AcCN2I (space group P21/m, no. 11) | DFT-r2SCAN | atomic volume 20.2 Å³ per atom
PtRhGe (space group F-43m, no. 216) | DFT-r2SCAN | atomic volume 15.9 Å³ per atom
AuAgCs4O (space group P21/m, no. 11) | DFT-r2SCAN | atomic volume 45.3 Å³ per atom
Mg5TiPt6 (space group Immm) | DFT-r2SCAN | atomic volume 15.5 Å³ per atom
KPtPaSe3 (space group Cmcm) | r2SCAN+rVV10 | atomic volume 25.4 Å³ per atom
RhFeTi6 (space group I4/mmm, no. 139) | DFT-r2SCAN | atomic volume 15.6 Å³ per atom
In2PdLi3O6 (space group C2/m, no. 12) | DFT-r2SCAN | atomic volume 10.5 Å³ per atom
Pd2CoLa8 (space group C2/m, no. 12) | DFT-r2SCAN | atomic volume 31.9 Å³ per atom
ordered Hf0.5Zr0.5Pt (space group Amm2, no. 38) | DFT-r2SCAN | atomic volume 18.9 Å³ per atom
NiMnScGe2 (space group I-4m2, no. 119) | DFT-r2SCAN | atomic volume 15.8 Å³ per atom
Ag6Mg (space group R-3m, no. 166) | DFT-r2SCAN | atomic volume 17.5 Å³ per atom
IrCoSc4 (space group C2/c, no. 15) | DFT-r2SCAN | atomic volume 19.7 Å³ per atom
Na2HPO3·5H2O (space group Pmn21, no. 31) | r2SCAN+rVV10 | atomic volume 9.2 Å³ per atom [experimental value: volume = 9.40 Å³/atom (diffraction)]
HoCe3Na4S8 (space group R-3m, no. 166) | DFT-r2SCAN | atomic volume 24.3 Å³ per atom
In12Pd6Ba (space group R-3m, no. 166) | DFT-r2SCAN | atomic volume 22.4 Å³ per atom
PdY2La (space group Pnma, no. 62) | DFT-r2SCAN | atomic volume 29.9 Å³ per atom